{"formula": "cubic KBH₄", "sg": "F4̄3m, No. 216", "case": "-2% uniaxial strain along [110]", "lab value": "unstrained KBH4 (cubic, F-43m): refractive index = 1.494 (at 589 nm)", "xc": "GGA-PBE", "lowest optical phonon at the zone centre (negative if imaginary) [cm⁻¹]": 159.7, "mean electronic relative permittivity": 2.308, "long-wavelength refractive index (mean over directions)": 1.519}
{"formula": "SnO", "sg": "Pmn21", "lab value": "SnO (P4/nmm): smallest direct gap = 2.27 eV", "xc": "PBE0", "calculated smallest direct gap [eV]": 3.463}
{"formula": "CdGeN₂", "sg": "P2₁/c, No. 14", "xc": "GGA-PBEsol", "mean electron mass [electron masses]": 0.10}
{"formula": "CoPtAl₂", "sg": "Fm3̄m, No. 225", "xc": "GGA-PBE", "net moment [μB per atom]": 0.27}
{"formula": "hexagonal-diamond Ge", "lab value": "Ge (Fd-3m): volume = 22.63 Å³/atom (298 K, diffraction)", "xc": "PET-MAD-S 1.6 (machine-learned potential)", "volume [Å³ per atom]": 23.0}
{"formula": "KLaHf₂O₆", "sg": "Amm2, No. 38", "xc": "HSE", "calculated smallest direct gap [eV]": 5.435}
{"formula": "Pd₂Si", "sg": "P6₃/mmc, No. 194", "case": "at 20 GPa", "xc": "GGA-PBEsol", "density of states within about 0.2 eV of the Fermi level [states/eV per atom]": 0.394}
{"formula": "ordered WS₁.₂₅Se₀.₇₅", "sg": "P3m1, No. 156", "case": "-2% biaxial strain in the (0001) plane", "xc": "HSE06@PBE", "calculated smallest direct gap [eV]": 2.102}
{"formula": "CoHfO₃", "sg": "R3̄, No. 148", "xc": "GGA-PBE", "net moment [μB per atom]": 0.60}
{"formula": "CdHgPBr", "sg": "Pmm2", "case": "at 8 GPa", "xc": "SevenNet-l3i5 (machine-learned potential)", "volume [Å³ per atom]": 25.4}
{"formula": "LiCrAsI", "sg": "P3m1, No. 156", "xc": "GGA-PBE", "lattice constant a [Å]": 3.828, "lattice constant c [Å]": 6.883, "density [g/cm³]": 4.957, "mean distance to the nearest neighbour [Å]": 2.677}
{"formula": "Pb₂MgH₆", "sg": "I4/mmm, No. 139", "xc": "GGA-PBEsol", "density of states at the Fermi level [states/eV per atom]": 0.075}